Simulation summary

r2SCAN meta-GGA run on Na2WO4 in Fddd finished: calculated minimum direct band gap = 4.98 eV
HSE06 hybrid DFT run on Ba2LuSi2O2Se4F3 in P4/mmm finished: calculated minimum direct band gap = 3.33 eV, calculated Eg (with SOC) = 3.13 eV
HSE06 hybrid DFT run on Sb10F29 in Cm, No. 8 finished: calculated minimum direct band gap = 3.28 eV, calculated Eg (with SOC) = 3.22 eV
HSE06 hybrid DFT run on CaMg3Se4 in P-3m1, No. 164 finished: calculated minimum direct band gap = 3.39 eV, calculated Eg (with SOC) = 2.97 eV
HSE06 hybrid DFT run on SiO2 in R-3m finished: calculated minimum direct band gap = 7.11 eV; vs experiment: SiO2 (P42/mnm): optical gap 8.75 eV (single crystal, 290 K, optical absorption threshold)
HSEsol run on SrCaZrTiN4 in P4mm, No. 99 finished: calculated minimum direct band gap = 1.96 eV, calculated Eg (with SOC) = 1.93 eV, ρ_calc = 4.54 g/cm³, energy relative to the most stable decomposition products = 129 meV atom⁻¹
HSE06 hybrid DFT run on CuRh2O3(OH) in P21/m, No. 11 finished: calculated minimum direct band gap = 2.70 eV
HSE06+D3 run on Cs4Na3CaAsTe3 in C2/m, No. 12 finished: calculated minimum direct band gap = 2.36 eV, ρ_calc = 4.16 g/cm³
rev-vdW-DF2 run on rock-salt AgCl finished: calculated minimum direct band gap = 2.93 eV; vs experiment: smallest direct gap 5.1 eV (roughly, at an unstated temperature, from the absorption edge)
HSE06 hybrid DFT run on chalcopyrite BeSiAs2 finished: calculated minimum direct band gap = 1.66 eV
HSE06 hybrid DFT run on Na2TeO2F4 in P42/mnm, No. 136 finished: calculated minimum direct band gap = 5.09 eV, calculated Eg (with SOC) = 4.71 eV
HSE06+D3 run on In5SnSb3Te in P1 finished: calculated minimum direct band gap = 0.53 eV, ρ_calc = 5.81 g/cm³, energy relative to the most stable decomposition products = 29 meV atom⁻¹
HSE06 hybrid DFT run on Li4Sr2CaSi2N6 in C2/m, No. 12 finished: calculated minimum direct band gap = 3.66 eV, calculated Eg (with SOC) = 3.44 eV
HSE06 hybrid DFT run on Si16O31 in C2, No. 5 finished: calculated minimum direct band gap = 6.64 eV
HSE06 hybrid DFT run on AgRh2F7 in Imma, No. 74 finished: calculated minimum direct band gap = 1.63 eV
HSE06 hybrid DFT run on AlN in P4/nmm, No. 129 finished: calculated minimum direct band gap = 5.22 eV; vs experiment: AlN (F-43m): smallest direct gap 5.93 eV (film, spectroscopic ellipsometry)
HSE06 hybrid DFT run on Mg4Ni3O8 in I4/mmm, No. 139 finished: calculated minimum direct band gap = 3.08 eV, ρ_calc = 4.66 g/cm³, energy relative to the most stable decomposition products = 11 meV atom⁻¹
HSE06 hybrid DFT run on GdTaO4 in P2/c, No. 13 finished: calculated minimum direct band gap = 6.10 eV
HSE06 hybrid DFT run on Y2Cu2O5 in Pnma, No. 62 finished: calculated minimum direct band gap = 2.69 eV, ρ_calc = 5.14 g/cm³, energy relative to the most stable decomposition products = 30 meV atom⁻¹
HSE06 hybrid DFT run on CuThNS in R-3m, No. 166 finished: calculated minimum direct band gap = 2.46 eV
HSE06 hybrid DFT run on Mg2AsN3 in Cmc21 finished: calculated minimum direct band gap = 4.29 eV, ρ_calc = 3.85 g/cm³, energy relative to the most stable decomposition products = -87 meV atom⁻¹
HSE06 hybrid DFT run on MgZn2Cl6 in C2/c finished: calculated minimum direct band gap = 5.52 eV
HSE06 hybrid DFT run on HfTiSiN4 in P4122 finished: calculated minimum direct band gap = 0.25 eV, calculated Eg (with SOC) = 0.23 eV
HSE06 hybrid DFT run on stannite CuZn2GaS4 finished: calculated minimum direct band gap = 2.58 eV, calculated Eg (with SOC) = 2.57 eV, ρ_calc = 4.18 g/cm³, energy relative to the most stable decomposition products = 2 meV atom⁻¹